First-principles data

Task: estimate the DFT (PBEsol) result for BAl3Sb4 (Pmm2, #25) (pressurized to 3 GPa).
Answer: volume 23.3 Å³ per atom

Q: What does DFT (PBE) give for SiGe (P6_3mc, #186) (input structure in space group P63mc)?
A: The volume is 22.1 Å³ per atom.

Task: estimate the DFT (PBE) result for cubic GeTe (Fm-3m).
Answer: volume 27.2 Å³ per atom
Experimentally, it has a volume of 27.16 Å³/atom (diffraction).

Task: estimate the r2SCAN meta-GGA result for AlBSb2 (P-4m2, #115).
Answer: volume 23.7 Å³ per atom

Task: estimate the PBE+D3(BJ) result for MoSSe (Cm, #8) (pressurized to 2 GPa).
Answer: volume 17.9 Å³ per atom

Task: estimate the r2SCAN meta-GGA result for CoRuSi4 (P4/mmm, #123) (pressurized to 8 GPa).
Answer: volume 13.1 Å³ per atom

Q: What does MACE-MPA-0 (machine-learned potential) give for GaFe6Si (P4/mmm, #123) (pressurized to 10 GPa)?
A: The volume is 11.1 Å³ per atom.

Q: What does GFN1-xTB (tight binding) give for PtWS4 (P-6m2, #187) (-1% biaxial strain parallel to (0001))?
A: The volume is 16.5 Å³ per atom.

Task: estimate the DFT (PBEsol) result for FePd (iron palladium) (R-3m, #166).
Answer: volume 13.3 Å³ per atom

Q: What does SevenNet-0 (machine-learned potential) give for Cd2SeSO8 (Pm, #6) (+2% biaxial strain parallel to (001))?
A: The volume is 14.0 Å³ per atom.

Q: What does DFT (PBEsol) give for Al2GaScO6 (Cm, #8)?
A: The volume is 9.9 Å³ per atom.

Q: What does DFT (PBE) give for Zn2SeTe (P-4m2)?
A: The volume is 26.6 Å³ per atom.

Task: estimate the DFT (PBE) result for B2 TiPt (Pm-3m).
Answer: volume 16.0 Å³ per atom
In experiments on TiPt (Pm-3m), the volume is 16.26 Å³/atom (diffraction).

Q: What does PET-MAD-S 1.6 (machine-learned potential) give for In2Ni3S2 shandite?
A: The volume is 16.1 Å³ per atom.

Task: estimate the SevenNet-0 (machine-learned potential) result for Si3CGe2 (P3m1, #156) (-1.5% biaxial strain parallel to (0001)).
Answer: volume 16.9 Å³ per atom

Q: What does PET-OMAD-S (machine-learned potential) give for Zn5CdO6 (Cm, #8) (uniaxial strain ε = -1% along [100])?
A: The volume is 12.4 Å³ per atom.

Q: What does DFT (PBEsol) give for NiFeO2 (C2/m, #12)?
A: The volume is 9.1 Å³ per atom.

Q: What does DFT (PBE) give for TiSnPb2O6 (Pmm2, #25) (+1.6% biaxial strain parallel to (001))?
A: The volume is 14.7 Å³ per atom.

Task: estimate the DFT (PBEsol) result for PtSn2ZrSe8 (C2/m, #12).
Answer: volume 25.2 Å³ per atom

Q: What does LAK give for Hg2SSe (P3m1, #156) (-3.6% biaxial strain parallel to (0001))?
A: The volume is 28.3 Å³ per atom.

Q: What does DFT (PBEsol) give for SiC (silicon carbide) (Cm, #8)?
A: The volume is 10.4 Å³ per atom.
In the lab, SiC (27-layer polytype, R3m) shows a volume of 10.34 Å³/atom (diffraction).

Q: What does AM05 give for ThGeSe (I4/mmm, #139)?
A: The volume is 23.3 Å³ per atom.

Task: estimate the PBE+D3(BJ) result for Sn4S5Te3 (Cm) (+1.5% biaxial strain in the (100) plane).
Answer: volume 26.3 Å³ per atom

Task: estimate the DFT (PBEsol) result for Sc4InN5 (R-3m, #166).
Answer: volume 11.4 Å³ per atom

Q: What does SevenNet-0 (machine-learned potential) give for PbTaTe3 (P63/mmc) (at 2 GPa) (remark: doubtful: it relaxed to a cell whose proportions differ from the given one's by over 8%)?
A: The volume is 29.0 Å³ per atom.

Q: What does DFT (PBEsol) give for Zn2Mg3O5 (C2/m, #12) (uniaxial strain ε = -1.5% along [001])?
A: The volume is 9.4 Å³ per atom.

Task: estimate the Stillinger-Weber (force field) result for CdHgSTe (P3m1) (+1% uniaxial strain along [0001]).
Answer: volume 29.2 Å³ per atom

Q: What does MACE-MPA-0 (machine-learned potential) give for CdSe (Fm-3m)?
A: The volume is 23.7 Å³ per atom.
Experimentally, CdSe (P63mc) has a volume of 28.05 Å³/atom (diffraction).

Q: What does DFT-LDA give for cubic VSrO3 (spin polarization neglected)?
A: The volume is 10.8 Å³ per atom.
Experimentally, VSrO3 (Pm-3m) has a volume of 11.33 Å³/atom (diffraction).

Task: estimate the r2SCAN meta-GGA result for In2B3P5 (Imm2).
Answer: volume 16.3 Å³ per atom

Q: What does DFT (PBEsol) give for stannite-type copper cobalt tin sulfide (remark: not the ground state)?
A: The volume is 18.7 Å³ per atom.
In experiments on it, the volume is 19.63 Å³/atom (diffraction).

Q: What does DFT-LDA give for Sn3TiMg2O10 (Cm, #8) (+2.25% biaxial strain parallel to (001))?
A: The volume is 12.7 Å³ per atom.